Computed values

formula & space group & observed & functional & remark & calculated band gap [eV] \\
\hline
C$_{32}$H$_{22}$CuN$_{8}$O$_{4}$S$_{4}$ & P1 & - & HSE06 hybrid DFT & - & 1.67 \\
La1 O6 Os1 Sr2 & P2$_{1}$/c & - & HSE06 hybrid DFT & - & 2.35 \\
B2 Cl8 Sr1 & C2/c & - & HSE06 hybrid DFT & - & 7.00 \\
Ni1 S4 Ti2 & Fd-3m & - & HSE06 hybrid DFT & - & 0.00 \\
Cr1 Li1 Rb1 Te3 & P2$_{1}$/m & - & HSE06 hybrid DFT & - & 0.00 \\
Nd7O5(SeO3)4Cl3 & P-1 & - & HSE06 hybrid DFT & 4f levels left out & 5.40 \\
Li2AuGa & F-43m & - & r2SCAN meta-GGA & - & 0.00 \\
F1 Nb1 O2 & Ima2 & F1 Nb1 O2 (alloy, Pm-3m): band gap 3.29 eV (UV-vis diffuse reflectance) & HSE06 hybrid DFT & - & 3.74 \\
BaCrN2 & Cmce & - & HSE06 hybrid DFT & - & 0.75 \\
Ge1 Na2 Se4 Th1 & P2/m & - & HSE06 hybrid DFT & - & 1.86 \\
Na3Rh2NpS6 & C2/m & - & r2SCAN meta-GGA & - & 0.32 \\
Ag1 Cl4 Pu1 & C2/m & - & HSE06 hybrid DFT & - & 3.24 \\
F6 H1 Hg1 Pb1 & P1 & - & r2SCAN meta-GGA & - & 0.00 \\
Hg1 S1 & P6$_{3}$/m & Hg1 S1 (cinnabar (alpha), P3121): band gap 2.1 eV (direct) & r²SCAN+rVV10 & - & 0.05 \\
Li3 Na1 S6 Zr2 & C2/m & - & HSE06 hybrid DFT & - & 2.08 \\
Ag9 Cu1 & Pmmm & - & r2SCAN meta-GGA & - & 0.00 \\
Ba1 O6 Se1 W1 & P2$_{1}$/c & - & r2SCAN meta-GGA & - & 3.99 \\
Ag1 N2 O6 & C2/c & - & HSE06 hybrid DFT & - & 1.54 \\
Co2Si-type Ni$_{2}$Ge & - & - & HSE06 hybrid DFT & - & 0.00 \\
Ba8AuP5 & I-4 & - & HSE06 hybrid DFT & - & 1.50 \\
N1 Na3 & Pnma & - & HSE06 hybrid DFT & - & 0.00 \\
Ca1 Co2 O4 & Cmcm & - & HSE06 hybrid DFT & - & 2.76 \\
B4 Ce1 O12 V3 & R32 & - & HSE06 hybrid DFT & - & 2.96 \\
Au3 Ge1 & Pmmn & - & r2SCAN meta-GGA & - & 0.00 \\
Ag1 Al1 As2 Na2 & Ibam & - & HSE06 hybrid DFT & - & 1.12 \\
Ag5 Co1 F8 & I-4 & - & r²SCAN+U & - & 0.58 \\
Fe2 O18 Se6 Zn3 & P2$_{1}$/c & - & HSE06 hybrid DFT & - & 3.57 \\
Ir1 La2 Rh1 Sn4 & Amm2 & - & r2SCAN meta-GGA & - & 0.00 \\
Cs1 H6 Li2 N3 & Cmcm & - & HSE06 hybrid DFT & - & 3.68 \\
ErBiO4 & C2/c & - & HSE06 hybrid DFT & 4f levels left out & 2.16 \\
Mn2 Te6 Tl3 U1 & C2/m & - & r²SCAN+rVV10 & - & 0.30 \\
NaCuAlF6 & P-31c & - & HSE06 hybrid DFT & - & 4.42 \\